DFT results

formula  space group  functional  result  measured
Ca3MgTe4  R-3m  r²SCAN  V/N 30.9 Å3/atom  -
triclinic Ag2PbP2O7  P-1, triclinic  r²SCAN  V/N 13.9 Å3/atom  volume 14.17 Å³/atom (diffraction)
orthorhombic V3C2  Immm, orthorhombic  PBEsol+DMFT at 600 K with a fixed double counting, paramagnetic  gap in the paramagnetic DMFT spectral function 0.0 eV; m*/m_band (DMFT) 1.29; DMFT Sommerfeld coefficient Cel/T per formula unit 8.1 mJ/(mol K²); largest instantaneous local magnetic moment along one axis from DMFT 1.80 μB; maximum single-axis long-lived local moment of the paramagnetic phase from DMFT 0.24 μB  -
tetragonal Ni4CuGa3  P4/mmm, tetragonal  PBEsol+DMFT at 600 K with a fixed double counting, paramagnetic  gap in the paramagnetic DMFT spectral function 0.0 eV; m*/m_band (DMFT) 1.32; DMFT Sommerfeld coefficient Cel/T per formula unit 14.8 mJ/(mol K²); largest instantaneous local magnetic moment along one axis from DMFT 0.97 μB; maximum single-axis long-lived local moment of the paramagnetic phase from DMFT 0.06 μB  -